DFT results

PBEsol gives orthorhombic RuPdAlGa [#47] a ΔEf of -0.68 eV per atom.
r2SCAN predicts that monoclinic Ga3AlN2As2 [#8] has a unit-cell parameter a of 13.47 Å, a lattice constant b of 3.543 Å, a c-axis length of 6.195 Å, a crystallographic density Dx of 5.236 g cm⁻³, an average nearest-neighbor distance of 2.082 Å and a β (conventional cell) of 117.4 degrees.
AM05 predicts that orthorhombic LaIn [#74] has a N(E) within ~0.2 eV of EF of 0.546 states/eV per atom and a Fermi-surface average of vF of 4.581 10⁵ m/s.
OFR2 predicts that LaNb2Al4 [I4/mmm] has a N(E) within ~0.2 eV of EF of 0.835 states/eV per atom.
optB88-vdW gives trigonal Sr2SeH2 [#164] a hole effective mass (harmonic mean over directions) of 0.556 mₑ.
rVV10 gives 3R-TaS2 [#160] a N(E) within ~0.2 eV of EF of 0.819 states/eV per atom and a Fermi-surface average of vF of 2.467 10⁵ m/s.
Experiment gives Ag2CO3 (P21/m) a volume of 12.57 Å³/atom (diffraction). PBEsol gives monoclinic Ag2CO3 a V/N of 12.3 Å³/atom.
SG4 predicts that orthorhombic ScTaN2O [#46] has a V/N of 11.5 Å³/atom.
mBEEF gives cubic ZrRhAs [#216] a hole effective mass (harmonic mean over directions) of 0.345 mₑ.
PET-OMAD-S (machine-learned potential) predicts that tetragonal ordered Si0.25Ge0.75 [#122] has a V/N of 22.0 Å³/atom.
rSCAN gives ZrAgGa2 [P4/mmm] a V/N of 17.4 Å³/atom.
r2SCAN predicts that BaCu2S2 [I41/amd] (-2% biaxial strain in the (001) plane) has a strain perpendicular to the (001) plane of 1.262 %.
HSE06 gives rhombohedral Sr2LaTaO6 [#148] a lowest zone-centre optic mode frequency (negative when imaginary) of 72.57 1/cm.
r2SCAN+rVV10 predicts that HfTiGa2 [P4/mmm] has a V/N of 16.6 Å³/atom.
HSE06 predicts that monoclinic La4PAsSb2 [#10] (-1% uniaxial strain along [001]) has a V/N of 31.4 Å³/atom.
Experiment gives Rb2CrF5 (Pnma) a volume of 16.11 Å³/atom (diffraction). PBEsol predicts that tetragonal Rb2CrF5 [#123] has a V/N of 18.5 Å³/atom.
MS-PBEl gives tetragonal Hf4NiGe [#97] a theoretical Eg of 0.00 eV.
LDA predicts that MgTiCuZn [F-43m] (at 5 GPa) has a N(E) within ~0.2 eV of EF of 0.506 states/eV per atom and a Fermi-surface average of vF of 4.258 10⁵ m/s.
r2SCAN gives tetragonal Zn2PBr [#122] a lowest zone-centre optic mode frequency (negative when imaginary) of 43.17 1/cm, a direction-averaged optical dielectric constant of 5.821 and an orientationally averaged refractive index in the long-wavelength limit of 2.413.
r2SCAN gives La2AuGe [Fm-3m] (on the lattice of La2ZnGe) a theoretical Eg of 0.00 eV.
HSE06 gives Ni2TaAl3 [Cmmm] (on the lattice of Ti2TaAl3) a theoretical Eg of 0.00 eV.
TASK gives AgAuCl4 [C2/c] a theoretical minimum direct energy gap of 0.827 eV.
HSE06 gives cubic ScZn5 [#216] a V/N of 16.3 Å³/atom.
HSE06 gives HfGaSe [P4/nmm] a V/N of 18.9 Å³/atom.